Within PBEsol, Ta$_{3}$NbW$_{2}$Mo$_{2}$ intermetallic (space group #107) is found to have a density of states within about 0.4 eV of the Fermi energy of 0.713 states/eV per atom, an isotropic shear modulus μ (Hill approximation) of 90.45 GPa, an aggregate Young's modulus Y (VRH) of 242.4 GPa, a maximum phonon frequency at Γ (simulation cell) of 249.2 cm⁻¹, a mixing energy relative to Ta$_{2}$WMo and Nb$_{2}$WMo in the P4/mmm structure of -0.705 meV atom⁻¹ and a Poisson's ratio from the Hill-averaged bulk and shear moduli of 0.340.

Within MACE-MPA-0+D3(BJ) (machine-learned potential), ordered In0.5Al0.5GaSe3 (space group #8) is found to have an atomic volume of 23 Å3/atom.

BSe (space group #166) (biaxially strained by -0.8% in the (0001) plane) was studied in evGW0@r2SCAN (remark: doubtful: the cell may not be fully relaxed), where its computed direct band gap equals 4.306 eV.

Mg$_{2}$ZnBe$_{3}$As$_{3}$H$_{3}$ (space group #146) was studied in HSE06, where its atomic volume equals 13 Å3/atom.

ordered In$_{0.5}$Al$_{0.5}$P (space group #115) (biaxially strained by +0.5% in the (110) plane) was studied in PBEsol on HSE06 bands + SOC, where its 300 K electron mobility averaged over x, y and z equals 330.1 cm2/V·s, its 300 K electron mobility averaged within the strain plane equals 404.2 cm2/V·s, its one-third of the trace of the hole mobility tensor at 300 K equals 214.9 cm2/V·s, its in-plane averaged hole mobility μ$_{h}$ (strained plane, T = 300 K) equals 200.0 cm2/V·s and its p-type carrier mobility at 300 K, perpendicular to the plane of applied strain equals 244.6 cm2/V·s. Measurements on In0.5Al0.5P (alloy, F-43m) find an electron mobility of 400 cm²/(V s) (1e+17 carriers per cm³, 300 K, n-type, Se-doped).

Be4Te3Se (space group Amm2) (+1% biaxial strain in the (010) plane) was studied in SCAN+rVV10, where its strain-induced change in total energy equals 1.423 meV atom⁻¹ and its avg. in-plane stress (+ = tension) equals 1.008 GPa.

MnCdSe$_{2}$ (manganese cadmium selenide) (space group #166) was studied in PBEsol+DMFT, where its computed bandgap equals 0.0 eV.

Pt$_{2}$AuAl intermetallic (space group #123) (in the Pt$_{2}$CuAl lattice) was studied in HSE12 (remark: without LO-TO splitting), where its highest Γ-point phonon frequency equals 258 cm⁻¹.

Within SCAN, La$_{2}$PdIrIn$_{4}$ intermetallic (space group #38) (remark: doubtful: it includes the strain energy of another functional's geometry) is found to have a mixing energy relative to LaIrIn$_{2}$ and LaPdIn$_{2}$ in the Cmcm structure of 7.809 meV atom⁻¹.

Within WC, LaFeC (lanthanum iron carbide) (space group #129) is found to have an atomic volume of 17 Å3/atom.

Within rVV10, Li$_{2}$ZrCl$_{6}$ (lithium zirconium chloride) (space group #148) is found to have a computed direct band gap of 3.444 eV.

Within MACE-MPA-0 (machine-learned potential), ScNi$_{2}$B$_{2}$ (scandium nickel boride) (space group #15) is found to have a frequency of the lowest Γ-point optical mode (negative values denote imaginary frequencies) of 115.7 cm⁻¹.

D019 WCo$_{3}$ (space group #194) (uniaxial [0001] strain of -2%) was studied in BEEF-vdW, where its magnetization M equals 0.2 Bohr magnetons per atom.

Within HSEsol, NaAlSnO4 (sodium aluminum tin oxide) (space group I-4, #82) is found to have an atomic volume of 15 Å3/atom.

Within optB88-vdW, Ca4BaTe5 (space group I4/mmm) (remark: doubtful: it includes the strain energy of another functional's geometry) is found to have an enthalpy of formation of -1.7 eV per atom.

CuAlBr$_{4}$ (copper aluminum bromide) (space group #82) was studied in r2SCAN, where its computed direct band gap equals 2.924 eV. In experiments on CuAlBr4 (P-42c), the optical gap is 4.39 eV (powder, diffuse reflectance onset).

K$_{2}$TiTeO$_{6}$ (space group #225) (in the K$_{2}$HfTeO$_{6}$ lattice) was studied in HSE06, where its computed bandgap equals 2.3 eV.

CsKCa$_{2}$As$_{2}$ (cesium potassium calcium arsenide) (space group #99) (in the CsKCa$_{2}$P$_{2}$ lattice) was studied in TASK, where its computed direct band gap equals 2.971 eV.

Ba$_{4}$CaSc$_{3}$Sb$_{4}$ (barium calcium scandium antimonide) (space group #121) was studied in r2SCAN, where its maximum phonon frequency at Γ (simulation cell) equals 225.4 cm⁻¹.

Within vdW-DF3-opt1, Si$_{2}$CGe (space group #156) (+2.4% biaxial strain parallel to (0001), zero out-of-plane strain) is found to have a computed bandgap of 0.0 eV.

LuGa2AlO6 (space group R-3) was studied in MACE-MPA-0 (machine-learned potential), where its bulk modulus K equals 161 GPa.

HfPdNiAl intermetallic (space group #216) was studied in SevenNet-l3i5 (machine-learned potential), where its c$_{11}$ equals 148.2 GPa, its c$_{12}$ equals 144.2 GPa and its c$_{44}$ equals -49.12 GPa.

InGa$_{6}$P$_{5}$As$_{2}$ (space group #160) was studied in DD-PBE0, where its computed direct band gap equals 0.964 eV.

Ti$_{2}$HfVGe$_{2}$ (titanium hafnium vanadium germanide) (space group #115) was studied in PBEsol (remark: without LO-TO splitting), where its highest Γ-point phonon frequency equals 315 cm⁻¹.